First-principles data

Compound	Symmetry	Case	lab value	Theory	Remark	Formation enthalpy [eV/atom]
strontium nitride Sr2N	R-3m	-	-	optB88-vdW	-	-0.7
NbNiSi2	Pmm2	-	-	PBE	doubtful: it includes the strain energy of another functional's geometry	-0.3
titanium molybdenum platinum silicide Ti2MoPtSi4	Pm	-	-	PBEsol	-	-0.5
sodium indium fluoride NaInF4	R-3m	-	-	PBEsol+D3(BJ)	-	-2.6
ordered Zr0.25Hf0.75O2	Immm	-	-	SevenNet-0 (machine-learned potential)	-	-3.5
niobium hafnium oxide Nb3HfO8	C222	-	-	PBE	doubtful: it includes the strain energy of another functional's geometry	-2.7
Sn3CO8	C2	-	-	PBEsol	-	-1.4
manganese tungsten fluoride MnWF6	R-3	-	-	PBE	-	-2.4
intermetallic Fe7Co	Im-3m	-	-	MACE-MPA-0 (machine-learned potential)	-	0.0
ordered Sn0.5Ge0.5S2	-	two-dimensional crystal	-	MACE-MPA-0 (machine-learned potential)	-	-0.3
intermetallic LiAg5Sn2	Pm	-	-	PBEsol	-	-0.1
T2-Al2MgC2	-	-	-	PET-OMat-S (machine-learned potential)	-	-0.1
RuIrNi2Si8	P4/mmm	-	-	BLYP	doubtful: it includes the strain energy of another functional's geometry	-0.2
chromium iron phosphide CrFeP2	P-3m1	-	-	LDA	doubtful: it includes the strain energy of another functional's geometry	-0.5
cobalt germanide CoGe	Pnma	-	-	MACE-MPA-0 (machine-learned potential)	-	-0.2
zinc titanium iodide ZnTiI6	R-3	-	-	PET-MAD-S 1.6 (machine-learned potential)	-	-0.8
In5GaSb6	Cm	-	-	r²SCAN	doubtful: it includes the strain energy of another functional's geometry	-0.2
yttrium scandium aluminum nitride YScAl2N4	P2/m	-	-	PET-OMat-S (machine-learned potential)	-	-1.4
scandium nickel vanadium oxide ScNi2VO6	P2_1/m	-	-	PBE+U	-	-2.2
zirconium tungsten molybdenum nitride Zr2WMoN4	Cm	-	-	r²SCAN+rVV10	doubtful: it includes the strain energy of another functional's geometry	-1.1
Fe3NiAs2	Pmc21	-	-	PBE	-	-0.1
hafnium niobium vanadium sulfide HfNbV2S8	P2/m	-	-	SCAN	doubtful: it includes the strain energy of another functional's geometry	-1.1
ordered ZnSe0.75Te0.25	P3m1	-	-	SevenNet-0+D3(BJ) (machine-learned potential)	-	-0.6
tetragonal Mo2B	I4/mcm	-	formation enthalpy = -106.8 kJ/mol, or -0.369 eV/atom (tetragonal)	PBEsol	-	-0.4
tungsten carbide W2C	Pnnm	-	W2C (hexagonal): formation enthalpy = -26.4 kJ/mol (298 K)	PBEsol	-	-0.1
tantalum tungsten nitride TaW2N3	Cm	-	-	PBEsol	-	-0.7
yttrium gallium aluminum nitride YGaAlN3	Cm	-	-	PET-OMAD-S (machine-learned potential)	-	-1.2
rhombohedral TiBaO3	-	-	TiBaO3 (P4mm): formation enthalpy = -1660 kJ/mol (298 K, Barin's thermochemical tables)	PBE	-	-3.1
MoRh9	P-6m2	-	-	PET-MAD-S 1.6 (machine-learned potential)	-	0.0
zirconium molybdenum nitride ZrMoN2	P-6m2	-	-	optB88-vdW	-	-1.3
AlGaBN3	P3m1	-	-	PET-OMat-S (machine-learned potential)	-	-0.8
NaBiSe2	R-3m	-	-	r²SCAN	-	-0.9